{"formula": "ordered Hf0.5Zr0.5VSe4", "sg": "P2/m, No. 10", "case": "at 2 GPa", "xc": "rev-vdW-DF2", "volume [A^3/atom]": 21}
{"formula": "β-cristobalite SiO2", "sg": "I-42d", "xc": "Vashishta (force field)", "volume [A^3/atom]": 15, "experimental value": "SiO2 (P3221): volume 12.54 Å³/atom (diffraction)"}
{"formula": "ordered In0.2Ga0.8P0.4As0.6", "sg": "Imm2, No. 44", "xc": "PET-OMat-S (machine-learned potential)", "volume [A^3/atom]": 24}
{"formula": "MoCoGaC", "sg": "P-6m2, No. 187", "xc": "PET-OMat-S (machine-learned potential)", "volume [A^3/atom]": 12}
{"formula": "sigma-Ta2Al", "case": "+0.5% uniaxial deformation along [100]", "xc": "PET-MAD-S 1.6 (machine-learned potential)", "volume [A^3/atom]": 17}
{"formula": "A15 Mo3Al", "case": "-2% uniaxial deformation along [111]", "xc": "EAM (force field)", "volume [A^3/atom]": 16}
{"formula": "Mo2Cr3", "sg": "I4/mmm, No. 139", "xc": "DFT-r2SCAN", "volume [A^3/atom]": 13}
{"formula": "Ni2Mn", "sg": "P-3m1, No. 164", "xc": "DFT-PBEsol", "remark": "not the ground state", "volume [A^3/atom]": 11}